{"compound": "SrSnO3", "space_group": "Cmcm", "system": "Pb substituting for Sn, 1 in 6", "method": "DD-r2SCANH", "calculated maximum gap around the Fermi energy [eV]": 4.582, "calculated gap between the highest occupied and lowest unoccupied levels [eV]": 4.582, "measured": "undoped SrSnO3 (Pnma): band gap 3.9 eV (powder, 295 K, UV-Vis-NIR reflectance)"}
{"compound": "Zr5P2S4", "space_group": "R-3m, #166", "system": "neutral vacancy on the S sublattice (V_S) (6-fold site), 33-atom simulation cell, with respect to the elemental phases", "method": "rVV10", "ΔE_f [eV]": 4.6}